First-principles data

Crystal	Space group	Case	Theory	Result	measured
AlScIn2N4	I4/mmm	at 8 GPa	r²SCAN	calculated Eg 1.74 eV	-
antiperovskite Ca3SnO	Pm-3m	+1.5% biaxial strain in the (110) plane	GGA-PBEsol	volume 22.4 Å^3/atom	unstrained Ca3SnO (Pm-3m): volume 22.59 Å³/atom (diffraction)
rhombohedral Mo₂GaC	R3m	-	optB86b-vdW	volume 13.1 Å^3/atom	-
rhombohedral ordered Rb₂Se₀.₅Te₀.₅	R3̄m	-	DFT-LDA	volume 43.1 Å^3/atom	-
tetragonal AgZn₂Al	I4̄m2	-	rVV10	formation enthalpy 0.02 eV per atom	-
MgGa2O4	Cmcm	-	r²SCAN0	calculated direct gap Eg,dir 6.395 eV	-
hexagonal CaAlSbO	P6₃mc	-	r²SCAN	lowest ω_opt(Γ) (< 0 if imaginary) 57.45 cm^-1; orientation-averaged phonon thermal conductivity at 300 K 3.649 W m-1 K-1; κL perpendicular to c at 300 K 3.811 W m-1 K-1; κL,c(300 K) 3.325 W m-1 K-1; average κL at 300 K (isotopically pure) 3.663 W m-1 K-1	-
trigonal ordered Cd₀.₅Zn₀.₅S₀.₅Se₀.₅	P3m1	biaxial ε∥ = -0.8%, (0001) plane	r²SCAN	lowest ω_opt(Γ) (< 0 if imaginary) 25.56 cm^-1	-